{"formula": "silicon tetrahydride", "sg": "C2/c", "case": "at 4 GPa", "xc": "rev-vdW-DF2", "remark": "doubtful: two programs disagree under rev-vdW-DF2", "cell volume per atom [Å³ per atom]": 9.0}
{"formula": "Zn₂SeO", "sg": "P4̄m2", "xc": "HISS", "cell volume per atom [Å³ per atom]": 16.3}
{"formula": "Sb₂AlP₂As", "sg": "I4/mmm", "xc": "PBEsol+D3(BJ)", "cell volume per atom [Å³ per atom]": 19.6}
{"formula": "Ta₂Cr", "sg": "I4/mmm", "xc": "HSEsol+SOC", "cell volume per atom [Å³ per atom]": 15.5}
{"formula": "Sr₃Bi₂O₄Te₂", "sg": "R3̄m", "xc": "rVV10", "cell volume per atom [Å³ per atom]": 22.4}
{"formula": "CFN", "sg": "Imm2", "case": "at 2 GPa", "xc": "LDA", "cell volume per atom [Å³ per atom]": 12.5}
{"formula": "C₆H₈O₂", "sg": "C2/c", "case": "at 4 GPa", "xc": "rVV10", "cell volume per atom [Å³ per atom]": 7.4, "experiment": "C6H8O2 (C2/c) at ambient pressure: volume 9.31 Å³/atom (150 K, diffraction)"}
{"formula": "NbCo₃B₂", "sg": "P6/mmm", "xc": "PBEsol", "cell volume per atom [Å³ per atom]": 9.6}
{"formula": "C₁₈H₈N₄O₂", "sg": "C2/m", "case": "at 4 GPa", "xc": "r2SCAN+D3(BJ)", "cell volume per atom [Å³ per atom]": 8.3, "experiment": "C18H8N4O2 (C2/m) at ambient pressure: volume 10.04 Å³/atom (296 K, diffraction)"}
{"formula": "Cd2ZnSe2Te", "sg": "I-4m2", "xc": "AM05", "cell volume per atom [Å³ per atom]": 28.0}
{"formula": "Ag₂GeSSe₂", "sg": "Cmc2₁", "case": "+2.4% biaxial strain in the (001) plane", "xc": "PBEsol", "cell volume per atom [Å³ per atom]": 24.2}
{"formula": "Hg₃SSe₂", "sg": "P3m1", "case": "+1% uniaxial strain along [0001]", "xc": "Stillinger-Weber (force field)", "cell volume per atom [Å³ per atom]": 27.2}
{"formula": "ordered Ge₀.₈₇₅Si₀.₁₂₅", "sg": "Cm", "xc": "GFN1-xTB (tight binding)", "cell volume per atom [Å³ per atom]": 24.1}
{"formula": "Li₈Pb", "sg": "I4/mmm", "xc": "vdW-DF-C09", "cell volume per atom [Å³ per atom]": 19.6}
{"formula": "HgCoS2", "sg": "R-3m", "xc": "mBEEF", "cell volume per atom [Å³ per atom]": 18.6}
{"formula": "FeNi₄PdSb", "sg": "P4/mmm", "xc": "PBEsol", "cell volume per atom [Å³ per atom]": 13.3}